Calculated properties

Q: What does DFT (PBEsol) give for Zn3Mg5O8 (R3m, rhombohedral) (ε_biax = -2.25% in the (0001) plane, all other strains zero)?
A: The computed band gap E_g is 2.57 eV.

Q: What does rSCAN give for Al4Ni (C2/m, monoclinic) (pressure: 10 GPa)?
A: The computed band gap E_g is 0.00 eV.

Q: What does PBE+D3(BJ) give for Pt3PdTe4 (Cm, monoclinic)?
A: The computed band gap E_g is 0.00 eV.

Q: What does PBE+D3(BJ) give for W3ReS4Se4 (P3m1) (+1% biaxial strain in the (0001) plane)?
A: The computed band gap E_g is 0.00 eV.

Q: What does DFT (PBEsol) give for palladium ditelluride (P-3m1, trigonal) (pressure: 2 GPa)?
A: The computed band gap E_g is 0.00 eV.
In experiments on PdTe2 (C6, P-3m1) at ambient pressure, the band gap is 0 eV (a metal, no gap).

Task: estimate the HSEsol result for PbSnGe2Si16 (Pm, monoclinic) (+4.5% (001) biaxial strain) (remark: doubtful: the step to a band edge, which was taken from another method's bands, may not hold here).
Answer: computed band gap E_g 0.00 eV

Task: estimate the DFT (PBE) result for NbVO4 (I-4m2, tetragonal) (collinear AFM, moments changing sign from one (101) plane to the next).
Answer: computed band gap E_g 0.00 eV

Q: What does DFT-LDA give for AlInN2 (P3m1, trigonal)?
A: The computed band gap E_g is 0.68 eV.
Experimentally, Al0.5In0.5N (alloy, wurtzite, P63mc) has an optical gap of 2.56 eV (film, sputtered on sapphire, degenerate n-type 10^20-10^21 cm-3, Burstein-Moss shifted).

Task: estimate the r2SCAN meta-GGA result for calcite-type indium(III) borate (R-3c, rhombohedral).
Answer: computed band gap E_g 3.26 eV
In the lab, InBO3 (R-3c) shows a band gap of 5.4 eV (powder).

Q: What does DFT (PBE) give for monoclinic NaOH (P21/m) (+2.25% biaxial strain in the (010) plane, other dimensions held)?
A: The computed band gap E_g is 2.94 eV.

Task: estimate the DFT (PBE) result for MgZnGe2O4 (Pm) (Pm order with 58% unlike pairs).
Answer: computed band gap E_g 1.15 eV

Q: What does rev-vdW-DF2 give for Sn2ZnMgH6 (Amm2, orthorhombic) (using the MgCuSn2H6 cell parameters)?
A: The computed band gap E_g is 0.00 eV.